First-principles data

compound; space group; system; functional; remark; result; experiment
InCdAsS; R3m; +1.5% uniaxial strain along [0001], other dimensions held; DFT-HSE06; -; "mean distance to the nearest neighbour 2.586 Å; shortest distance from As to its first shell of neighbours 2.612 Å; longest distance from As to its first shell of neighbours 2.653 Å"; -
Ag2TlBiCl6; R3; +1% biaxial strain in the (0001) plane; DFT-PBEsol; -; calculated smallest direct gap 2.438 eV; -
PtNb2; I4/mcm; on the lattice of Nb2Co; DFT-PBEsol; -; "density of states within about 0.2 eV of the Fermi level 0.922 states/eV per atom; Drude plasma energy (mean over directions) 4.204 eV; Drude plasma energy (in the basal plane) 4.222 eV; Drude plasma energy (along c) 4.169 eV; resistivity times mean free path, ρλ (mean over directions) 9.524 10⁻¹⁶ Ω m²; resistivity times mean free path, ρλ (in the basal plane) 9.423 10⁻¹⁶ Ω m²"; -
AuPt; Pmma; -; DFT-PBEsol; -; lowest optical phonon at the zone centre (negative if imaginary) 21.32 cm⁻¹; -
Nb2TaN; Cmmm; -; DFT-HSE06; without LO-TO splitting; highest zone-center phonon frequency 716 cm-1; -
W7Ge; Pm-3; -; MACE-MPA-0 (machine-learned potential); -; bulk modulus 322 GPa; -
AlIn4Sb5; I-4; -; PET-MAD-S 1.6 (machine-learned potential); -; "elastic constant C44 28.84 GPa; Poisson's ratio (Hill average) 0.292; Vickers hardness (empirical estimate) 3.238 GPa; longitudinal speed of sound in a polycrystal 3.681 km/s; transverse speed of sound in a polycrystal 1.996 km/s; elastic Debye temperature 205.1 K"; -
AuPtCa2; Fm-3m; -; DFT-HSE06; -; calculated band gap 0.00 eV; -
Heusler Co2MnGa; Fm-3m; +3% uniaxial strain along [111]; DFT-HSE06; "doubtful; without LO-TO splitting"; highest zone-center phonon frequency 253 cm-1; Co2MnGa (Fm-3m): highest zone-centre phonon = 260 cm⁻¹ (film, room-temperature infrared reflectance and transmittance)
Tl2H2I3Br; Fmm2; -0.5% biaxial strain in the (001) plane; HISS; -; calculated band gap 2.91 eV; -
zinc-blende GaSb; F-43m; -1.5% biaxial strain in the (110) plane; DFT-PBEsol; without LO-TO splitting; highest zone-center phonon frequency 227 cm-1; unstrained GaSb (zinc blende, F-43m): highest zone-centre phonon = 225.6 cm⁻¹ (Raman scattering)
SnSc2O; R-3m; -; SevenNet-0 (machine-learned potential); without LO-TO splitting; highest zone-center phonon frequency 329 cm-1; -